Calculated properties

Compound	Space group	System	experiment	Method	Atomic volume [A^3/atom]
W₂Mo	Cmcm, orthorhombic	+1.6% equibiaxial strain in (001)	-	EAM (force field)	16.2
sodium ferrite	P2/c, monoclinic	-	NaFeO2 (Pna21): volume = 13.60 Å³/atom (diffraction)	SevenNet-0 (machine-learned potential)	11.0
ThRhAs	P4̄3m, cubic	-	-	GGA-PBEsol	22.0
AuCu₂Li	I4̄m2, tetragonal	+2.4% equibiaxial strain in (110)	-	r²SCAN	13.6
KLaAs	Imm2, orthorhombic	-	-	r²SCAN	31.5
Ag₈Al₃Ga₃	Pm, monoclinic	Pm ordered phase, 29% dissimilar pairs	-	PET-OMat-S (machine-learned potential)	17.4
Ta₃Rh	Cmcm, orthorhombic	-	-	PET-OMat-S (machine-learned potential)	17.1
Sr₃SnSe	Pm3̄m, cubic	-	-	HSE	38.9